Simulation summary

r2SCAN+rVV10 run on Bi2SnInCu2Pd2 [#156], 1 + 1 superlattice finished: DOS near EF (about ±0.4 eV) = 0.348 states/eV per atom
PBE+D3(BJ) run on ordered In0.5Ga0.5Te, sheet, two layers, turned 180°, Te over a hollow finished: computed band-gap energy = 0.75 eV
GGA-PBEsol run on Cu4Ag2NiCo [#123], 1 + 1 superlattice (remark: not the ground state) finished: mean atomic volume = 12.5 Å³ per atom
revPBE run on TiHfGe2Si2 [#22], 1 + 1 superlattice finished: DOS near EF (about ±0.4 eV) = 0.365 states/eV per atom
LDA run on Sn4SSeTe2 [#6] (remark: doubtful) finished: electron effective mass m* = 0.23 m0
GGA-PBE run on NaLi2Si [#139] finished: mean atomic volume = 17.3 Å³ per atom
GGA-PBE run on MgZnO2 [P3m1], 2 + 2 superlattice finished: hole conductivity effective mass (directional harmonic mean) = 0.846 m0
GGA-PBE run on Cr3Si-type NiV3 (remark: doubtful) finished: DOS near EF (about ±0.4 eV) = 1.242 states/eV per atom
GGA-PBEsol run on InGaSb2 [C222] finished: mean atomic volume = 24.7 Å³ per atom
HSE06 run on HgCdSeTe [#160] finished: computed band-gap energy = 0.29 eV
r²SCAN run on BiSbSe3, sheet (remark: doubtful) finished: EA = 4.92 eV
LDA run on 3C-gallium phosphide finished: bulk modulus K = 92 GPa; vs measured: bulk modulus 88.7 GPa
LDA run on tungsten disulfide (WS2), sheet finished: computed direct gap Eg,dir = 1.903 eV
r2SCAN+rVV10 run on PbSrPI, sheet (remark: doubtful: it includes the strain energy of another functional's geometry) finished: formation energy per atom = -1.09 eV/atom
GGA-PBEsol run on CrFeTe2 [Pmma], 1 + 1 superlattice (remark: not the ground state) finished: mean atomic volume = 19.2 Å³ per atom
GGA-PBEsol run on FePdNi2 [P4/mmm] finished: formation energy per atom = -0.05 eV/atom
PET-OMat-S (machine-learned potential) run on Cd2Mg2SeTe3 [Pmm2] finished: formation energy per atom = -0.73 eV/atom
PBE+D3(BJ) run on InScSTe2, sheet, two layers, turned 180°, S over a deeper Te finished: computed direct gap Eg,dir = 1.117 eV
GGA-PBE run on TaNbCN [P3m1], 2 + 2 superlattice finished: D_calc = 11.06 g cm⁻³, mean nearest-neighbour (NN) spacing = 2.233 Å, lattice parameter a = 3.007 Å, c-axis lattice parameter = 11.50 Å, mean separation ⟨d⟩ between nitrogen and its 6 closest neighbors = 2.258 Å, mean separation ⟨d⟩ between carbon and its 6 closest neighbors = 2.251 Å
LDA run on Ga2TeSe, sheet, two layers, parallel, Te over a hollow (remark: doubtful) finished: valence band maximum below the vacuum level = 5.48 eV
GGA-PBEsol run on Ag2Na2TeSe [#99], 1 + 1 superlattice finished: D_calc = 5.635 g cm⁻³, mean nearest-neighbour (NN) spacing = 2.883 Å, lattice parameter a = 4.346 Å, c-axis lattice parameter = 7.306 Å, mean separation ⟨d⟩ between selenium and its 9 closest neighbors = 2.955 Å, mean separation ⟨d⟩ between tellurium and its 9 closest neighbors = 3.024 Å
EAM (force field) run on Ni2PtPdCo [#6], 1 + 1 superlattice finished: Voigt–Reuss–Hill shear modulus = 57.19 GPa, E_VRH = 155.9 GPa, ν (Hill average) = 0.363, longitudinal wave speed cL in a polycrystal = 4.589 km s⁻¹, aggregate shear-wave velocity VS = 2.126 km s⁻¹, Debye temperature (elastic) = 306.9 K
r²SCAN run on ordered Cs0.5Rb0.5O [#59], 1 + 1 superlattice finished: computed band-gap energy = 2.20 eV
r2SCAN+D3(BJ) run on GaCBr, sheet, two layers, parallel, Br over Ga finished: work function Φ = 5.67 eV
LDA run on MoTiN2 [#187] finished: lattice parameter a = 2.853 Å, c-axis lattice parameter = 5.311 Å, D_calc = 7.624 g cm⁻³, mean nearest-neighbour (NN) spacing = 2.114 Å, mean separation ⟨d⟩ between titanium and its 6 closest neighbors = 2.118 Å
rev-vdW-DF2 run on Be4IBr6Cl [#6], 1 + 1 superlattice (remark: doubtful) finished: hole conductivity effective mass (directional harmonic mean) = 3.282 m0
r²SCAN run on GeScSbSe4, sheet (remark: doubtful: it includes the strain energy of another functional's geometry) finished: formation energy per atom = -0.47 eV/atom
GGA-PBE run on Hf2SiGeO8 [Cmmm], 1 + 1 superlattice (remark: doubtful: it includes the strain energy of another functional's geometry) finished: formation energy per atom = -2.73 eV/atom
SevenNet-l3i5 (machine-learned potential) run on BaPBr [#9] (remark: doubtful: it relaxed to a cell whose proportions differ from the given one's by over 8%) finished: mean atomic volume = 34.0 Å³ per atom
PBE+D3(BJ) run on TiZrSe2S2 [#164], 2 + 2 superlattice finished: computed band-gap energy = 0.00 eV
WC run on Hg2TeSe [P3m1], 4 + 4 superlattice finished: mean atomic volume = 32.1 Å³ per atom
GGA-PBEsol run on Nb2Ta2TiHfC6 [#156], 2 + 2 superlattice finished: formation energy per atom = -0.78 eV/atom